Simulation summary

formula	symmetry	functional	atomic volume [A^3/atom]	experiment
monoclinic HfO2	P21/c	GGA-PBEsol	11.3	volume = 11.53 Å³/atom (diffraction)